crystal  symmetry  system  lab value  functional  remark  result
SrGa2 (strontium digallide)  P6/mmm, hexagonal  -  -  rev-vdW-DF2  -  density of states within about 0.2 eV of the Fermi energy 0.450 states/eV per atom; average band velocity magnitude at E_F 5.474 10⁵ m/s
Ag2Br5Cs2I  Fmm2, orthorhombic  -  -  PBE  doubtful  ⟨d_NN⟩ 2.878 angstrom; mean distance between the Ag site and its first-shell neighbors 2.615 angstrom
rock-salt NaBr  Fm-3m  -  volume = 26.64 Å³/atom (diffraction)  LAK  -  average volume per atom 25.3 Å³ per atom
O2SSeSr2  Pm, monoclinic  -  -  PBEsol  doubtful: the cells may differ in a second way, such as a distortion that only some of them made, so their differences needn't come from the stated change  average volume per atom 20.8 Å³ per atom
MoPt  P-6m2, hexagonal  -1% equibiaxial strain in (0001)  -  WC  -  average volume per atom 14.9 Å³ per atom
AlAs4Ga3  P3m1, trigonal  -  -  PBE  -  average volume per atom 23.7 Å³ per atom
NiPV  F-43m, cubic  applied [001]–[110] shear of +2.4%  -  PBEsol  -  ⟨d_NN⟩ 2.315 angstrom; shortest bond length from Ni to its first coordination sphere 2.310 angstrom; largest Ni–ligand distance in the first coordination shell 2.348 angstrom
BiSbO4 (bismuth antimonate)  Cmmm, orthorhombic  under 8 GPa  -  SevenNet-l3i5+D3(BJ) (machine-learned potential)  -  frequency of the lowest Γ-point optical mode (negative values denote imaginary frequencies) -37.05 cm^-1